Formula	Space group	Theory	Spin moment of Os [μB]	measured
orthorhombic perovskite NaOsO3	-	optB88-vdW	0.74	ordered moment = 1 μB (for Os, by neutrons and x-rays)
beta-pyrochlore KOs2O6	-	DFT-r2SCAN	0.70	-
rutile-type osmium dioxide	-	vdW-DF3-opt2	0.00	-
rhombohedral LiCa3OsO6	R-3c	BEEF-vdW	1.33	ordered moment = 2.2 μB (for Os, neutron powder diffraction)
C14 YOs2	-	rVV10	0.00	-
C14 ScOs2	-	vdW-DF-cx	0.00	-
cubic RbOs2O6	Fd-3m	DFT-PBEsol	0.00	-
cubic CsOs2O6	Fd-3m	optB86b-vdW	0.00	-